In the lab, PbS (Fm-3m) at ambient pressure shows a volume of 25.86 Å³/atom (120 K, diffraction). According to DFT-PBE, galena (PbS) in Fm-3m (at 2 GPa) has a mean atomic volume of 26.1 Å^3/atom.